According to r2SCAN, Pb4SnSSe4 (R3m) has a lattice constant a of 4.316 Å and a lattice constant c of 52.90 Å.
According to r2SCAN, a La_Sr center (next to 3 Au and 4 Cu) in monoclinic Au1 Cu1 Sr2 (P21/m) (1 out of 16) has a lattice constant a of 6.169 Å, a lattice constant b of 4.510 Å, a lattice constant c of 8.775 Å, a mean distance from the doped site to its 7 nearest neighbours of 3.202 Å and a change in volume per atom of -0.674 %.
At the r2SCAN level, Sr3Pd2Al9 (Immm) shows a lattice constant a of 4.453 Å, a lattice constant b of 10.32 Å and a lattice constant c of 12.85 Å.
According to HSE06, trigonal Al5 N6 Sc1 (P3m1) has a lattice constant a of 3.163 Å and a lattice constant c of 15.24 Å.
According to r2SCAN, a Sb_Te center (site 2 of 2) in trigonal Cd3 S4 Te2 Zn3 (P3m1) (1 out of 8) has a lattice constant a of 4.143 Å, a lattice constant c of 20.46 Å, a mean distance from the doped site to its 4 nearest neighbours of 2.630 Å and a change in volume per atom of -0.188 %.
According to HSE06, monoclinic N1 O1 Ta1 (C2/m) has a lattice constant a of 13.04 Å, a lattice constant b of 3.854 Å and a lattice constant c of 6.704 Å. As measured, it has a = 12.931, b = 3.874, c = 6.698 Å (powder X-ray diffraction, on the paper's own axes).
At the r2SCAN level, an As_Ag center in 3R-AgAlO2 (1 out of 7) shows a lattice constant a of 2.873 Å, a lattice constant c of 18.48 Å, a mean distance from the doped site to its 2 nearest neighbours of 2.102 Å and a change in volume per atom of 0.044 %.
At the r2SCAN+D3(BJ) level, orthorhombic ordered Hf0.75Ti0.25Bi (Pmmn) shows a lattice constant a of 5.232 Å, a lattice constant b of 10.42 Å, a lattice constant c of 7.640 Å, a density of 11.31 g/cm³, a mean distance to the nearest neighbour of 2.970 Å and a mean spacing of the layers of 7.640 Å.
At the r2SCAN level, monoclinic ordered ZnSnAs0.5Sb1.5 (C2) shows a lattice constant a of 13.88 Å, a lattice constant b of 6.209 Å, a lattice constant c of 6.202 Å, a density of 5.607 g/cm³, a mean distance to the nearest neighbour of 2.585 Å and a β of the conventional cell of 116.4 °.
According to r2SCAN, monoclinic Ge7 Si4 Sn1 (Pm) has a lattice constant a of 6.933 Å, a lattice constant b of 4.005 Å and a lattice constant c of 9.807 Å.
At the r2SCAN level, a Si_P center (site 6 of 6) in monoclinic Al4 B3 Ga1 P8 (Cm) (6.25% Si doping) shows a lattice constant a of 12.71 Å, a lattice constant b of 7.239 Å, a lattice constant c of 6.268 Å, a mean distance from the doped site to its 4 nearest neighbours of 2.239 Å and a change in volume per atom of 0.222 %.
At the r2SCAN level, monoclinic Cl6 Rb1 V1 (C2/m) shows a lattice constant a of 9.869 Å, a lattice constant b of 7.052 Å, a lattice constant c of 8.137 Å, a density of 2.490 g/cm³, a mean distance to the nearest neighbour of 2.410 Å and a β of the conventional cell of 124.7 °.
At the r2SCAN level, a Ni_Pt center (12-fold site) in tetragonal Pt5 Sn2 (P4/mmm) (1 out of 20) shows a lattice constant a of 4.013 Å, a lattice constant c of 7.567 Å, a mean distance from the doped site to its 12 nearest neighbours of 2.787 Å and a change in volume per atom of -0.847 %.
According to PBEsol, cubic Rb2SnBr6 has a lattice constant a of 10.63 Å, a density of 4.256 g/cm³, a mean distance to the nearest neighbour of 2.870 Å and a mean distance from Rb to its 12 nearest neighbours of 3.757 Å. Experiment gives it a = 10.577 Å (single crystal, 101 K, single-crystal X-ray diffraction).
According to r2SCAN, a Co_Cu center (next to 2 Al, 6 Cu, 2 Nb and 2 Ta) in tetragonal Al3 Cu3 Nb1 Ta1 (P4mm) (1 out of 12) has a lattice constant a of 3.843 Å, a lattice constant c of 7.898 Å, a mean distance from the doped site to its 12 nearest neighbours of 2.634 Å and a change in volume per atom of -0.406 %.
According to PBEsol, a slab cut parallel to the (0001) plane of Cu3 Si1 (thickness ≈ 8 Å) has a lattice constant a of 5.127 Å, a mean distance to the nearest neighbour of 2.494 Å and a height between the outermost atoms of 6.165 Å.
At the r2SCAN level, an In_Ge center in tetragonal Ca1 Ge1 Ni1 (P4/nmm) (1 out of 8) shows a lattice constant a of 4.189 Å, a lattice constant c of 6.695 Å, a mean distance from the doped site to its 4 nearest neighbours of 2.645 Å and a change in volume per atom of 2.619 %.
At the r2SCAN level, an O_N center (site 3 of 4) in monoclinic Al2 Ca1 Mg2 N4 (Cm) (5% O doping) shows a lattice constant a of 11.30 Å, a lattice constant b of 3.271 Å, a lattice constant c of 8.030 Å, a mean distance from the doped site to its 4 nearest neighbours of 2.023 Å and a change in volume per atom of 0.742 %.
According to r2SCAN, a Cl_O center (next to 2 Cd and 2 Zn) in tetragonal Cd1 Mg1 O3 Zn1 (P-4m2) (1 out of 24) has a lattice constant a of 3.360 Å, a lattice constant c of 14.35 Å, a mean distance from the doped site to its 4 nearest neighbours of 2.474 Å and a change in volume per atom of 2.641 %.
According to HSE06, a Si_Al center in tetragonal Al1 I4 Na1 (I-4) (1 out of 8) has a lattice constant a of 7.308 Å, a lattice constant c of 11.26 Å, a mean distance from the doped site to its 4 nearest neighbours of 2.610 Å and a change in volume per atom of 1.159 %.
At the r2SCAN level, In substituting for Si (site 6 of 8) in GeSi11 (Fmm2) (1 in 33) shows a lattice constant a of 3.885 Å, a lattice constant b of 9.433 Å, a lattice constant c of 28.56 Å, a mean distance from the doped site to its 4 nearest neighbours of 2.559 Å and a change in volume per atom of 1.495 %.
According to r2SCAN, a Se_P center (site 5 of 7) in rhombohedral Al5 Ga2 P7 (R3m) (1 out of 21) has a lattice constant a of 3.875 Å, a lattice constant c of 66.38 Å, a mean distance from the doped site to its 4 nearest neighbours of 2.522 Å and a change in volume per atom of 0.296 %.
According to r2SCAN, a Sn_Cr center in AlB2-type CrB2 (P6/mmm) (5.56% Sn doping) has a lattice constant a of 2.989 Å, a lattice constant c of 3.124 Å, a mean distance from the doped site to its 12 nearest neighbours of 2.412 Å and a change in volume per atom of 2.817 %.
According to r2SCAN, tetragonal Ga3 Nb1 Ti4 (I4/mmm) has a lattice constant a of 4.407 Å, a lattice constant c of 13.14 Å, a density of 6.422 g/cm³, a mean distance to the nearest neighbour of 2.709 Å and a shortest distance between two atoms of 2.696 Å.
At the r2SCAN level, a Na_In center (6-fold site) in trigonal In3 Pt2 (P-3m1) (1 out of 18) shows a lattice constant a of 4.582 Å, a lattice constant c of 5.544 Å, a mean distance from the doped site to its 6 nearest neighbours of 2.898 Å and a change in volume per atom of 0.216 %.
At the r2SCAN level, a P_O center (next to 1 W) in hexagonal O3 W1 (P63/mcm) (1 out of 18) shows a lattice constant a of 7.610 Å, a lattice constant c of 7.459 Å, a mean distance from the doped site to its nearest neighbour of 2.471 Å and a change in volume per atom of 5.347 %.
According to r2SCAN, MoNiAu2 (P4mm) (remark: doubtful: the cell's symmetry or starting geometry may have kept it from a lower structure) has a lattice constant a of 2.765 Å and a lattice constant c of 7.928 Å.
At the PBEsol level, Pb substituting for Sn in Ga2SnBi2 (I4/mmm) (1 in 5) shows a lattice constant a of 3.832 Å, a lattice constant c of 17.50 Å, a mean distance from the doped site to its 8 nearest neighbours of 3.352 Å and a change in volume per atom of 0.584 %.
At the r2SCAN level, Se substituting for Zn (site 1 of 8) in ZnS (P3m1) (1 in 24) shows a lattice constant a of 3.832 Å, a lattice constant c of 25.12 Å and a change in volume per atom of 1.523 %.
According to r2SCAN, an As_Si center (next to 6 Pd and 3 Sc) in orthorhombic Hf1 Pd4 Sc1 Si2 (Amm2) (1 out of 8) has a lattice constant a of 6.993 Å, a lattice constant b of 3.754 Å, a lattice constant c of 9.725 Å, a mean distance from the doped site to its 9 nearest neighbours of 2.642 Å and a change in volume per atom of 0.724 %.
According to r2SCAN, tetragonal Mn1 Pd4 (I4/m) (remark: not the ground state) has a lattice constant a of 6.158 Å, a lattice constant c of 3.945 Å, a density of 10.67 g/cm³, a mean distance to the nearest neighbour of 2.743 Å and a shortest distance between two atoms of 2.743 Å.
At the r2SCAN level, orthorhombic O4 Ta1 Ti1 (Cmm2) shows a lattice constant a of 6.666 Å, a lattice constant b of 6.706 Å and a lattice constant c of 9.084 Å.